GGA-PBEsol gives SnBiSbTe<sub>4</sub> (space group R3m, No. 160) (remark: doubtful: it includes the strain energy of another functional's geometry) a formation enthalpy of -0.25 eV/atom. GGA-PBEsol gives B<sub>4</sub>Al<sub>2</sub>P<sub>5</sub>As (space group Pmm2, No. 25) a mass per unit volume of 3.118 g/cm³, a mean NN distance of 2.064 angstrom, an a-axis length of 3.381 angstrom, a lattice parameter b of 3.404 angstrom, a lattice parameter c of 15.13 angstrom and a B-site bond length averaged over the 4 nearest neighbours of 2.022 angstrom. rev-vdW-DF2 gives InAl<sub>3</sub>As<sub>4</sub> (space group P2/m, No. 10) a calculated VBM–CBM gap of 0.00 eV. GGA-PBE gives tetragonal ZrO<sub>2</sub> (+1.5% biaxial strain parallel to (110)) a mean atomic volume of 11.8 Å³/atom. When unstrained ZrO2 (P42/nmc) is measured, the volume is 11.13 Å³/atom (diffraction). SevenNet-l3i5+D3(BJ) (machine-learned potential) gives MgZnGe<sub>2</sub>O<sub>6</sub> (space group Pmc2<sub>1</sub>, No. 26) (remark: without LO-TO splitting) a highest Γ-point phonon frequency of 720 cm⁻¹. r²SCAN gives tetragonal PtS (-0.75% biaxial strain parallel to (001)) a frequency of the lowest Γ-point optical mode (negative values denote imaginary frequencies) of 109.1 cm⁻¹. PET-OMat-S (machine-learned potential) gives α-quartz SiO2 (space group P3221) (+1.6% biaxial strain in the (0001) plane, other dimensions held) an energy relative to the unstrained structure of 2.006 meV per atom and a mean in-plane normal stress in the tension-positive convention of 1.452 GPa. GGA-PBEsol gives a 2D sheet of BiSb<sub>3</sub>Se<sub>2</sub>Te<sub>4</sub> a conduction band minimum below the vacuum level of 4.40 eV. GGA-PBE predicts that La<sub>3</sub>VIn<sub>4</sub> (space group Cmcm, No. 63) has a largest on-site spin moment of 2.660 Bohr magnetons. MACE-MPA-0 (machine-learned potential) predicts that InGaP<sub>2</sub> (space group P3m1, No. 156) (-2.25% biaxial strain parallel to (10-10)) has an energy relative to the unstrained structure of 10.09 meV per atom and a mean in-plane normal stress in the tension-positive convention of -3.061 GPa. r²SCAN predicts that TaNbC (space group P3m1, No. 156) has a DOS near E<sub>F</sub> (about ±0.2 eV) of 0.243 states/eV per atom and an average Fermi velocity of 4.003 10⁵ m/s. r2SCAN+D3(BJ) gives Ga<sub>4</sub>Al<sub>2</sub>P<sub>3</sub>As<sub>3</sub> (space group P3m1, No. 156) (+1% uniaxial strain parallel to [11-20]) a directionally averaged hole effective mass (harmonic mean) of 0.266 m₀.